Calculated properties

When Sr$_2$Zn in I4/mmm is calculated with DFT-PBEsol, the shear modulus (Hill average) is 15.04 GPa, the Young's modulus (Hill average) is 36.20 GPa, the elastic constant C11 is 45.33 GPa, the elastic constant C12 is 8.17 GPa, the elastic constant C13 is 10.41 GPa and the elastic constant C33 is 35.23 GPa.

When SrCaAl$_2$Si$_2$O$_8$F$_2$ in C2 (biaxial ε$_∥$ = -2.25%, (010) plane) is calculated with DFT-PBEsol, the static dielectric constant is 9.5.

We ran RPA@r²SCAN on RbIrS$_2$ in R$\bar{3}$m and found that its formation energy is -0.89 eV/atom.

We ran DFT (r2SCAN) on Cl6Cs2LiSb in Fm-3m and found that its calculated band gap is 3.28 eV.

When Mg$_2$STe in P3m1 (uniaxial strain ε = -1% along [0001]) is calculated with DFT-PBEsol, the volume is 27.4 Å³/atom.

When rubidium tetrachlorozincate in I4/mmm is calculated with DFT-PBEsol (remark: doubtful: two programs disagree under PBEsol), the static dielectric constant is 12.3.

When Zr$_2$AgAl in Pmm2 is calculated with hybrid DFT (HSE06), the calculated band gap is 0.00 eV.

We ran HSE03 on L12 CrPd$_3$ and found that its net magnetic moment is 0.10 μB/atom.

When Cd$_4$MgZnSe$_5$Te in Cm is calculated with r²SCAN+SOC, the calculated smallest direct gap is 1.102 eV.

We ran DFT (r2SCAN) on In$_2$AlN$_2$Sb in P3m1 (remark: doubtful) and found that its density of states within about 0.4 eV of the Fermi level is 0.149 states/eV per atom.

When ceria (CeO$_2$) ((111) biaxial strain, ε$_∥$ = +1.5%, ε$_⊥$ = 0) is calculated with hybrid DFT (HSE06) (remark: without LO-TO splitting), the highest zone-center phonon frequency is 431 cm-1. When unstrained CeO2 (cubic fluorite, Fm-3m) is measured, the highest zone-centre phonon is 464 cm⁻¹ (ceramic, 300 K, Raman scattering).

We ran MACE-MPA-0 (machine-learned potential) on ZrAgAl in P$\bar{6}$m2 and found that its elastic constant C44 is 55.24 GPa, its Poisson's ratio (Hill average) is 0.261, its longitudinal speed of sound in a polycrystal is 4.972 km/s, its transverse speed of sound in a polycrystal is 2.829 km/s and its elastic Debye temperature is 351.7 K.

When PdSe2Br6 in P-1 is calculated with HSE06+D3, the volume is 32.6 Å³/atom.

When Sr$_2$PtZnN in P4/mmm (using the Sr$_2$NiZnN cell parameters) is calculated with hybrid DFT (HSE06), the calculated band gap is 0.00 eV.

When Ba$_2$ZrSnO$_6$ in Fm$\bar{3}$m is calculated with BEEF-vdW, the volume is 14.9 Å³/atom.

We ran DFT (r2SCAN) on NbAuLi in Cmme (at 9 GPa) and found that its volume is 14.9 Å³/atom.

When gadolinium niobate in I4$_1$/amd is calculated with DFT (r2SCAN), the net magnetic moment is 1.17 μB/atom.

When Hf$_4$SiGe$_3$ in Pm is calculated with DFT (r2SCAN), the density of states within about 0.4 eV of the Fermi level is 0.253 states/eV per atom, the highest zone-centre vibration of the computed cell is 349.6 cm⁻¹ and the energy of mixing from HfSi and HfGe in the Pnma structure is 5.245 meV/atom.

We ran v2-sregTM on ScMnAu4 in P4/mmm and found that its calculated band gap is 0.00 eV.

When I8BrCl3 in P1 is calculated with PET-OMat-S+D3(BJ) (machine-learned potential), the shear modulus (Hill average) is 4.22 GPa, the Young's modulus (Hill average) is 10.99 GPa, the highest zone-centre vibration of the computed cell is 250.8 cm⁻¹, the energy of mixing from I2Br and I2Cl in the C2 structure is 0.433 meV/atom and the Poisson's ratio (Hill average) is 0.301.

We ran DFT (r2SCAN) on Ag$_2$SnSb in Fm$\bar{3}$m (remark: without LO-TO splitting) and found that its highest zone-center phonon frequency is 69 cm-1.

We ran hybrid DFT (HSE06) on Ag$_2$Zn$_2$AlGaTe$_6$ in P1 (pressure: 6 GPa) and found that its lattice constant a is 7.368 Å, its lattice constant b is 7.383 Å, its lattice constant c is 7.423 Å, its density is 6.125 g/cm³, its mean distance to the nearest neighbour is 2.569 Å and its shortest distance from Al to its first shell of neighbours is 2.512 Å.

When La$_2$PdPt in Amm2 (using the La$_2$PdCu cell parameters) is calculated with mBEEF, the density of states within about 0.2 eV of the Fermi level is 0.738 states/eV per atom and the mean Fermi velocity is 5.124 10⁵ m/s.

We ran DFT-PBEsol on strontium chloride in Pnma and found that its highest zone-centre vibration of the computed cell is 213.9 cm⁻¹.